DFT results

crystal  space group  system  theory  cell volume per atom [Å³/atom]  lab value
filled skutterudite Ru₄EuSb₁₂  -  -  GGA-PBEsol  23.4  -
C₇H₇ClO₄  P-1, #2  +4.5% biaxial strain parallel to (010)  r²SCAN+D3(BJ)  10.5  unstrained C7H7ClO4 (P-1): volume 10.36 Å³/atom (120 K, diffraction)
BiAs₇S₁₂  Pm, #6  -0.8% biaxial strain parallel to (010)  r²SCAN+D3(BJ)  22.1  -
HfCdCu₂Se₄  I-42m, #121  uniaxially strained by -0.5% along [001]  MACE-MPA-0 (machine-learned potential)  25.2  -